Simulation summary

compound, symmetry, case, functional, remark, result, experimental value
WVO4, Pbcn, -, MGGAC, not the ground state, electronic DOS in a window of about ±0.4 eV centered on the Fermi energy 0.340 states/eV per atom; spin polarization ratio near the Fermi energy 71.27 %; maximum site-projected spin moment 2.116 Bohr magnetons, -
EuZn2, Imma, -, HSE06, -, electronic DOS in a window of about ±0.4 eV centered on the Fermi energy 0.560 states/eV per atom; spin polarization ratio near the Fermi energy 9.54 %; maximum site-projected spin moment 7.035 Bohr magnetons, -
Ti4WC4N, R-3m, "neutral C vacancy defect (VC) (next to 3 Ti and 3 W), 40-atom cell, from the pure elements", r2SCAN+SOC, doubtful: it includes the strain energy of another functional's geometry, E_form 0.08 eV, -
Sr6SiGeO2, Pmn21, -, r2SCAN, -, conduction-band effective mass 0.19 m_0, -
Nb4GeSe8, C2/m, "sheet, 1 layer", HSE06, -, vacuum work function 5.72 eV, -
MgAg2SiS4, I-42m, "neutral Mg vacancy defect (VMg), 32-atom cell, from the pure elements", PET-OMat-S+D3(BJ) (machine-learned potential), -, E_form 3.89 eV, -
In3Al2NP4, Cm, "(010) slab, 5.9 Å film", HSE06, -, average distance from each atom to its closest neighbor 2.220 Å; geometric slab thickness excluding atomic radii 4.603 Å; shortest interatomic distance d_min 1.784 Å, -
hexagonal zirconium monophosphide, P6_3/mmc, "S at the P position (SP) (site 1 of 2), 1 in 16", WC, doubtful: it includes the strain energy of another functional's geometry, substitution energy E_sub -0.42 eV, -
TaPd5Al, P4/mmm, -, r2SCAN, -, a 3.985 Å; lattice constant c 6.865 Å, -
Y4SiSbTe2, P2/m, -, r2SCAN+rVV10+SOC, -, electronic DOS in a window of about ±0.4 eV centered on the Fermi energy 0.286 states/eV per atom, -
β-InSe, P63/mmc, "neutral Li interstitial, 32-atom cell, Se-rich", PBEsol+D3(BJ), doubtful: it includes the strain energy of another functional's geometry, E_form -0.97 eV, -
Sc2HfFe9, R-3m, "neutral Fe antisite on the Sc site (FeSc), 36-atom cell", r2SCAN, -, electronic DOS in a window of about ±0.4 eV centered on the Fermi energy 0.594 states/eV per atom; spin polarization ratio near the Fermi energy -15.95 %; total spin magnetic moment of the cell 56.76 Bohr magnetons; maximum site-projected spin moment 2.990 Bohr magnetons, -
Cu5ZnO8, I-4m2, -, PBEsol, -, electronic DOS in a window of about ±0.4 eV centered on the Fermi energy 0.689 states/eV per atom; spin polarization ratio near the Fermi energy 27.86 %; maximum site-projected spin moment 0.677 Bohr magnetons, -
Ti2Rh, I4/mmm, "Sr at the Rh position (SrRh), 1 in 9", PBEsol, -, substitution energy E_sub 5.84 eV, -
Cr2InS4, I41/amd, "Mo substituting for Cr, 1 in 8", HSE06, -, total spin magnetic moment of the cell 25.25 Bohr magnetons; maximum site-projected spin moment 3.210 Bohr magnetons, -
CuFeSb, -, "film with its surfaces parallel to the (11-20) planes, about 8 Å thick, with Pd for the outermost Cu", PBEsol, -, electronic DOS in a window of about ±0.2 eV centered on the Fermi energy 0.652 states/eV per atom; spin polarization ratio near the Fermi energy -23.14 %; maximum site-projected spin moment 2.891 Bohr magnetons, -
ScGe2Sb3Te8, Cm, "two-dimensional (2D) nanosheet, 1 layer", HSE06, -, theoretical bandgap 0.23 eV, -
SbSeCl, P21/m, "sheet, 3 layers", rVV10, -, electron affinity 5.18 eV, -
double perovskite Sr2CoTeO6, -, -, PBEsol, -, maximum site-projected spin moment 2.498 Bohr magnetons, "ordered moment = 2.15 μB (for Co, at 2.9 K, by neutron diffraction, on a powder)"
HfAuCuZn, F-43m, -, MVS, -, electronic DOS in a window of about ±0.2 eV centered on the Fermi energy 0.341 states/eV per atom; Fermi-surface average of vF 6.218 10⁵ m/s, -
Fe5Ir, P4/mmm, -, PBEsol, -, ΔEf 0.01 eV per atom, -
K2GeF6, Fm-3m, "(111) surface, 14.2 Å film", LDA, -, electron affinity 2.04 eV, -
MoCo8, I4/mmm, "(001) slab, 3.5 Å film", HSE06, -, theoretical bandgap 0.00 eV, -
CaMgCu, P4/nmm, "neutral interstitial C (C_i), 48-atom cell, from the pure elements", vdW-DF3-opt1, doubtful: it includes the strain energy of another functional's geometry, E_form 1.22 eV, -
MnCo2CuN, P2/m, -, r2SCAN+rVV10, -, electronic DOS in a window of about ±0.4 eV centered on the Fermi energy 0.553 states/eV per atom; spin polarization ratio near the Fermi energy -54.54 %; maximum site-projected spin moment 3.246 Bohr magnetons, -
KAlSTe, I2_12_12_1, -, AM05, -, theoretical bandgap 2.86 eV, -
Sb4Te3, R-3m, "Cr at the Sb position (CrSb) (3-fold site), 1 in 16", LDA, doubtful: it includes the strain energy of another functional's geometry, substitution energy E_sub 1.79 eV, -
ScCr6Ge6, P6/mmm, -, PBEsol, -, mean atomic volume 13.6 Å³ per atom, -
AsP, -, two-dimensional (2D) nanosheet, TASK, -, electron affinity 3.44 eV, -
KTlS, P2_1/m, "(100) slab, 5.6 Å film", SevenNet-0 (machine-learned potential), -, E_surf 0.09 J/m^2, -
Mg2In3, R-3m, "(0001) slab, 12.2 Å film", r2SCAN, -, average distance from each atom to its closest neighbor 3.137 Å; geometric slab thickness excluding atomic radii 9.803 Å; shortest interatomic distance d_min 3.117 Å, -
RbY2TlS4, P-6m2, "(11-20) slab, 8.0 Å film", HISS, -, electron affinity 1.74 eV, -